* SnSiO4 [Cmmm], +1.8% shear strain between [100] and [001]: HSE06@PBE computed band gap 3.66 eV
* TaNbN2 [C2]: RPBE computed band gap 0.00 eV
* NaBiCl4, 2D sheet: LDA+SOC computed band gap 2.41 eV
* chalcopyrite AgGaSe2, +3% biaxial strain in the (001) plane: DFT (PBE) computed band gap 0.26 eV [lab value: unstrained AgGaSe2 (I-42d): band gap = 1.7 eV (optical absorption edge)]
* KLaTi2O6 [P4/mmm], on the lattice of KLaHf2O6: r2SCAN meta-GGA computed band gap 1.92 eV
* PtPd2NiSi4 [Pm], +2.25% uniaxial strain along [010]: DFT (PBEsol) computed band gap 0.00 eV
* Cu3Ni5 [I4/mmm]: DFT (PBEsol) computed band gap 0.00 eV
* Mo2N [I41/amd], +1.5% uniaxial strain along [100]: DFT (PBE) computed band gap 0.00 eV [lab value: unstrained Mo2N (phase not stated): band gap = 0 eV (a metal, no gap)]
* zinc-blende ZnS [F-43m], -1% uniaxial strain along [111]: PW91 computed band gap 2.13 eV [lab value: unstrained ZnS (sphalerite, F-43m): band gap = 3.6 eV (at Γ)]
* Se [P3121], -2% biaxial strain in the (0001) plane: PBE+D3(BJ) computed band gap 0.25 eV [lab value: unstrained Se (hexagonal, P3121): band gap = 1.74 eV (300 K, direct)]
* YCu4Al8 [I4/mmm]: DFT (PBEsol) computed band gap 0.00 eV
* RhPt3O8 [P2/m]: vdW-DF2 computed band gap 0.00 eV
* LaNbO4 [Cmmm]: DFT (PBE) computed band gap 2.00 eV [lab value: LaNbO4 (monoclinic fergusonite, C2/c): band gap = 4.35 eV (powder, UV-vis diffuse reflectance)]
* LaMnSbO [P4/nmm], on the lattice of LaZnSbO: r2SCAN meta-GGA computed band gap 0.00 eV
* BiInSb2Te6 [R3m], at 0.5 GPa: DFT-LDA computed band gap 0.00 eV
* Ge4S2SeTe [Pm], +1% biaxial strain in the (001) plane: DFT (PBE) computed band gap 0.77 eV
* cuprite (Cu2O): HSEsol computed band gap 2.10 eV [lab value: band gap = 2.02 eV]
* BN [Fmm2], -2.4% uniaxial strain along [100]: GW (G0W0@PBE) computed band gap 4.93 eV [lab value: unstrained BN (hexagonal, P63/mmc): band gap = 5.9 eV (direct)]
* CoSb2 [Pnnm], +2% uniaxial strain along [010], other dimensions held: DFT (PBE) computed band gap 0.00 eV [lab value: unstrained CoSb2 (P21/c): band gap = 0.17 eV (thermal gap)]
* Sn4S5Se3 [R3m], +1.6% biaxial strain in the (0001) plane, other dimensions held: HSE06@PBE computed band gap 1.33 eV [lab value: unstrained SnS1.25Se0.75 (alloy, P-3m1): optical gap = 1.71 eV (300 K, piezoreflectance)]
* MgSnS3 [P1]: DFT-LDA computed band gap 0.76 eV
* MgTiO3 [P4mm], at 2.5 GPa: GW (G0W0@PBE) computed band gap 4.42 eV [lab value: MgTiO3 (R-3) at ambient pressure: band gap = 3.7 eV (298 K)]
* InPO3 [R3m], +1.5% uniaxial strain along [11-20]: DFT-LDA computed band gap 0.74 eV
* Y2O3 [R-3c], at 2 GPa: revPBE computed band gap 4.70 eV [lab value: Y2O3 (Ia-3) at ambient pressure: optical gap = 5.61 eV (polycrystal, Tauc analysis of the UV absorption edge)]